Calculations on the (11-20) surface of Mg3Hf2 [R-3m] (9.5 Å film) with r²SCAN yield a specific surface energy of 1.4 J/m². With GGA-PBEsol, we obtain for cubic Ti3SnC [Pm-3m] a volume per atom of 15 Å^3/atom. Calculations on neutral Va(Bi) in rhombohedral CaAuBi [R-3m] (24-atom cell, from the pure elements) with BLYP (remark: doubtful: it includes the strain energy of another functional's geometry) yield a defect formation enthalpy ΔHf of 0.8 eV. With r²SCAN, we obtain for Bi substituting for Ge in Mg4Ir2GeSi [P-6m2] (1 in 4) a substitutional energy of 1.8 eV. Calculations on orthorhombic Mn2Ni10Al3Ga [Amm2] with GGA-PBEsol yield a density of 7.789 g/cm3, a mean nearest-neighbour distance of 2.455 Å, a cell length a of 5.279 Å, a length of lattice vector b of 5.280 Å, a lattice parameter c of 12.97 Å and an average nearest-neighbor distance around Ga (CN = 12) of 2.519 Å. With GGA-PBEsol, we obtain for orthorhombic Ca2MgO3 [Immm] a calculated widest band gap in the vicinity of the Fermi level of 4.099 eV and a calculated ε(lowest unoccupied) − ε(highest occupied) of 4.099 eV. Calculations on the (11-20) surface of SrTe [P63/mmc] (11.5 Å film) with HSE yield a calculated Eg^dir of 2.601 eV. In experiments on bulk SrTe (Fm-3m), the smallest direct gap is 3.6 eV (optical spectroscopy). With r²SCAN, we obtain for tetragonal Ga5P4Sb [I-4] (remark: doubtful) an electron effective mass m* of 0.30 mₑ.